Compound  Space group  System  Functional  Remark  Calculated band gap [eV]  lab value
SbSBr  Pnma, #62  on the r2SCAN+rVV10 structure  B3LYP  it relaxed far from the starting structure  2.84  band gap 2.22 eV (SbSI type)
LBO (LiB3O5)  Pna21, #33  on the r2SCAN structure  G₀W₀@HSE06  -  10.46  band gap 7.75 eV (298 K, direct)
Cs2AgSbCl6 double perovskite  Fm-3m  on the r2SCAN+rVV10 structure  DD-RSH-CAM with spin-orbit coupling  -  3.16  -
marcasite-type FeSe2  Pnnm, #58  -  rev-vdW-DF2  -  0.32  band gap 0.9 eV
PdAg2O2  Immm, #71  -  B3LYP  -  1.24  -
Ba2RbP5O15  Pc, #7  -  HSE06+D3  -  7.28  -
ZrS3  P21/m, #11  -  r2SCANh  -  2.07  optical gap 2.17 eV (monoclinic, single crystal, optical transmission)
HoPO4  I41/amd  -  BEEF-vdW  4f levels left out  6.08  -
Sn2ZnNa2S6  Fdd2, #43  -  HSE06+D3  -  2.94  band gap 2.71 eV (orthorhombic)
CsYTe3O8  R-3  -  r2SCAN0  -  5.73  -
BiRbGeS4  P21/c, #14  -  HSE06, corrected for spin-orbit coupling  -  2.49  BiRbGeS4 (monoclinic): band gap 2.23 eV
cubic Rb2TeBr6  -  -  HSE06+D3  -  2.41  optical gap 2.0 eV (300 K, diffuse reflectance)
CaC2  I4/mmm  -  r2SCANh  -  2.43  -
defect chalcopyrite In2HgTe4  -  on the r2SCAN+rVV10 structure  B3LYP  -  1.55  band gap 0.86 eV (defect chalcopyrite, 298 K, structure assignment uncertain)
CdCl2  R-3m, #166  -  r2SCANh  -  5.01  band gap 6.4 eV (single crystal, near-normal-incidence reflectance)
antifluorite Na2Te  -  on the r2SCAN+rVV10 structure  HSE06 with spin-orbit coupling  -  2.67  -
SbF3  Ama2  -  HSE06+D3  -  5.74  optical gap 4.3 eV (UV-vis-NIR absorption edge)
KSb  P21/c  on the r2SCAN+rVV10 structure  G₀W₀@r2SCAN, plus r2SCAN's shift by spin-orbit coupling  -  1.52  band gap 0.9 eV
Rb4GeP4Se12  Pca21, #29  -  rev-vdW-DF2  -  1.18  Rb4GeP4Se12 (orthorhombic): band gap 2.0 eV
rock-salt SrSe  Fm-3m  -  B3LYP  -  3.66  band gap 3.81 eV (single crystal, optical spectra)
wurtzite-stannite CdLi2GeS4  -  on the r2SCAN structure  HISS  -  3.98  optical gap 3.1 eV (at an unstated temperature, by diffuse reflectance)
antifluorite Li2Te  -  -  B3LYP  -  3.85  -
Al4BaSe7  Pc, #7  on the r2SCAN+rVV10 structure  B3LYP  -  3.84  -
rock-salt SrO  Fm-3m, #225  on the r2SCAN structure  HSE06 with spin-orbit coupling  -  4.77  band gap 5.7 eV